Formula & Symmetry & experiment & Method & Remark & Result \\
\hline
CaZn & Fd$\bar{3}$m, cubic & - & DFT-r2SCAN & - & magnetization M 0.00 Bohr magnetons per atom \\
CaCo$_{2}$SbO$_{6}$ & R3, rhombohedral & - & DFT-r2SCAN & - & largest local moment 2.52 μB; magnetisation μ$_{0M}$ 0.31 T; magnetic energy difference ΔE = E$_{other}$ − E$_{FM}$ (lowest-energy other order) 3 meV per magnetic atom \\
orthorhombic MgSiN2 & Pna21 & shear modulus 113 GPa (powder), Young's modulus 281 GPa (ceramic) & DFT-PBE & - & shear modulus of elasticity 104.7 GPa; modulus of elasticity 261 GPa \\
KTiCl$_{3}$ & Pnma, orthorhombic & - & r²SCAN+rVV10 & - & V/N 24.8 Å3/atom \\
CsFeTiO$_{4}$ & P6$_{3}$, hexagonal & - & r²SCAN+U & - & magnetization M 0.00 Bohr magnetons per atom \\
LuHfReNi & F$\bar{4}$3m, cubic & - & DFT-r2SCAN & - & largest local moment 0.37 μB; magnetisation μ$_{0M}$ 0.04 T; unsigned degree of spin polarisation at E$_{F}$ 11 %; magnetic energy difference ΔE = E$_{other}$ − E$_{FM}$ (lowest-energy other order) 2.5 meV per magnetic atom \\
Ba$_{2}$AuInO$_{4}$ & P4/mmm, tetragonal & - & DFT-r2SCAN & - & E$_{form}$ -2.10 eV atom⁻¹ \\
Mn$_{2}$RuO$_{6}$ & P4$_{2}$/mnm, tetragonal & - & DFT-r2SCAN & - & largest local moment 2.50 μB; magnetisation μ$_{0M}$ 0.54 T \\
PbHgF3 & I4/mmm & - & DFT-r2SCAN & - & V/N 17.0 Å3/atom \\
Sr$_{4}$Fe$_{4}$O$_{11}$ & Cmmm, orthorhombic & volume 12.17 Å³/atom (diffraction) & DFT-r2SCAN & - & V/N 12.1 Å3/atom \\
LuSF & Cmcm, orthorhombic & - & DFT-PBE & - & magnetization M 0.00 Bohr magnetons per atom \\
orthorhombic AgTaO3 & Cmcm & - & DFT-HSE06 & - & theoretical band gap E$_{g}$ 3.29 eV \\
SrCd$_{2}$I$_{6}$ & R$\bar{3}$m, rhombohedral & - & HSE06+D3 & - & V/N 36.7 Å3/atom \\
Y3Pd2 & R-3 & - & DFT-r2SCAN & - & ρ$_{calc}$ 6.49 g/cm3; E$_{compound}$ − E$_{competing}$ phases 10 meV per atom; cohesion energy 4.84 eV atom⁻¹; DOS at the Fermi level 1.03 per eV per atom \\
VSeS & P3m1 & - & DFT-r2SCAN & the magnetic order is undecided & largest local moment 1.13 μB; magnetisation μ$_{0M}$ 0.20 T; unsigned degree of spin polarisation at E$_{F}$ 78 %; magnetic energy difference ΔE = E$_{other}$ − E$_{FM}$ (lowest-energy other order) 2 meV per magnetic atom \\
CdFe$_{2}$Se$_{4}$ & I$\bar{4}$, tetragonal & - & DFT-r2SCAN & - & ρ$_{calc}$ 4.98 g/cm3; cohesion energy 3.39 eV atom⁻¹ \\